According to PW91, CaF2 in Fm-3m (+0.5% biaxial strain in the (001) plane) (remark: doubtful) has a hole mass (harmonic mean over directions) of 2.032 m_e. At the DFT (LDA) level, Na2CaSe2 in Ibam, #72 (remark: doubtful) shows a hole mass (harmonic mean over directions) of 0.759 m_e. At the revPBE level, PbCdSe2 in R3m, #160 (remark: doubtful) shows a hole mass (harmonic mean over directions) of 0.718 m_e. According to TPSS, SnPbSSe in Pm, #6 (-2.25% [010] uniaxial strain, lateral dimensions fixed) (remark: doubtful: the k-points may have missed a band edge, or a crossing of bands) has a hole mass (harmonic mean over directions) of 0.431 m_e. According to DFT-PBEsol, Ga2AlN3 in P3m1, #156 (under 8 GPa pressure) has a hole mass (harmonic mean over directions) of 0.638 m_e. According to rev-vdW-DF2, 2H-WSe2 in P63/mmc (+1.5% biaxial strain in the (0001) plane) has a hole mass (harmonic mean over directions) of 0.813 m_e, an energy relative to the unstrained cell of 6.131 meV/atom and a mean in-plane stress, positive in tension of 3.180 GPa. Experiment gives WSe2 (2H (Bernal-stacked) bilayer, P63/mmc) a hole mass of 0.38 m_e (few layers, 2 layers, scanning SET compressibility). According to DFT-PBEsol, MgCdSSe in P3m1, #156 (+3.6% [11-20] uniaxial strain, lateral dimensions fixed) has a hole mass (harmonic mean over directions) of 0.489 m_e, an energy relative to the unstrained cell of 7.196 meV/atom and a uniaxial stress, positive in tension of 2.638 GPa. According to DFT-PBEsol, Sr2PbHfO6 in P4/mmm (remark: doubtful) has a hole mass (harmonic mean over directions) of 0.632 m_e. According to DFT-r2SCAN, SrPbHf2O6 in Amm2, #38 has a hole mass (harmonic mean over directions) of 0.677 m_e. At the optB88-vdW level, Ba2HfPbO6 in I4/m, #87 (remark: doubtful) shows a hole mass (harmonic mean over directions) of 2.147 m_e. At the DFT-PBE level, Ba2ZrTiO6 in P4/mmm, #123 ((110)-plane biaxial strain: +3%) shows a hole mass (harmonic mean over directions) of 1.370 m_e, an energy relative to the unstrained cell of 22.11 meV/atom and a mean in-plane stress, positive in tension of 8.136 GPa. At the DFT-PBEsol level, AuCu5I6 in P3m1, #156 shows a hole mass (harmonic mean over directions) of 0.420 m_e. At the GFN1-xTB (tight binding) level, ordered W0.5Mo0.5Se2 in P-6m2, #187 ((0001)-plane biaxial strain: +2%) shows a hole mass (harmonic mean over directions) of 0.600 m_e, an energy relative to the unstrained cell of 8.254 meV/atom and a mean in-plane stress, positive in tension of 3.310 GPa. According to DFT-r2SCAN, Pb2SnTiO6 in Amm2 (remark: doubtful) has a hole mass (harmonic mean over directions) of 0.667 m_e. According to PBE+D3, SiC in P3m1 (at 1.5 GPa) has a hole mass (harmonic mean over directions) of 0.575 m_e. Measurements on SiC (4H, P63mc) at ambient pressure find a hole mass of 1 m_e (300 K). At the revPBE level, GeHfO4 in P2_1/c, #14 shows a hole mass (harmonic mean over directions) of 1.911 m_e. At the rev-vdW-DF2 level, AsI3 in R-3 (-1.6% uniaxial strain along [1-100]) (remark: doubtful) shows a hole mass (harmonic mean over directions) of 0.800 m_e. At the AM05 level, SnGeSi10 in Cm shows a hole mass (harmonic mean over directions) of 0.199 m_e. At the DFT-PBEsol level, M'-type yttrium tantalate ((001)-plane biaxial strain: -1.2%) shows a hole mass (harmonic mean over directions) of 1.820 m_e, an energy relative to the unstrained cell of 3.440 meV/atom and a mean in-plane stress, positive in tension of -3.560 GPa. At the DFT (LDA) level, a sheet of Sb6SSe4Te4 shows a hole mass (harmonic mean over directions) of 0.516 m_e. According to PW91, ZrOS (zirconium oxysulfide) in P2_13, #198 ((001)-plane biaxial strain: +2.25%) has a hole mass (harmonic mean over directions) of 0.666 m_e. According to DFT-PBE, LaYSc2O6 in P4/mmm, #123 has a hole mass (harmonic mean over directions) of 0.677 m_e. According to DFT-PBE, Li2SiO3 in Cmc21 (-2.4% biaxial strain in the (100) plane) has a hole mass (harmonic mean over directions) of 2.161 m_e. At the DFT-PBEsol level, a two-dimensional (2D) nanosheet of ordered WS0.5Se1.5 (+1% in-plane uniaxial strain perpendicular to the shortest lattice vector) shows a hole mass (harmonic mean over directions) of 0.404 m_e. At the GLLB-SC level, GaAl2N2P in P21 (+3% uniaxial strain along [100], other dimensions held) (remark: doubtful) shows a hole mass (harmonic mean over directions) of 0.547 m_e. At the DFT-PBEsol level, In2ScLaO6 in P-6m2, #187 shows a hole mass (harmonic mean over directions) of 0.898 m_e, a shear modulus (Hill average) of 22.91 GPa, a Young's modulus (Hill average) of 64.97 GPa, an elastic constant C11 of 187.8 GPa and an elastic constant C12 of 171.3 GPa. According to DFT-r2SCAN, BiSbSe3 in Cc (+2% biaxial strain in the (100) plane) has a hole mass (harmonic mean over directions) of 0.826 m_e, an energy relative to the unstrained cell of 2.690 meV/atom and a mean in-plane stress, positive in tension of 0.710 GPa. According to DFT-PBEsol, Zr3Se2S4 in P-1 (+1% biaxial strain in the (001) plane, other dimensions held) has a hole mass (harmonic mean over directions) of 0.698 m_e. At the DFT-r2SCAN level, ZrSi2O6 in C222 (remark: doubtful) shows a hole mass (harmonic mean over directions) of 1.914 m_e. At the MS2 level, BaCaTi2O6 in P4mm (+3% biaxial strain in the (001) plane, other dimensions held) (remark: doubtful) shows a hole mass (harmonic mean over directions) of 1.642 m_e. According to DFT-PBEsol, a sheet of Ga4SeS3 (+1.6% uniaxial strain in its plane, at right angles to a shortest lattice vector, other dimensions held) (remark: doubtful) has a hole mass (harmonic mean over directions) of 2.527 m_e. At the DFT (LDA) level, TlZnLaMoO6 in F-43m shows a hole mass (harmonic mean over directions) of 1.093 m_e.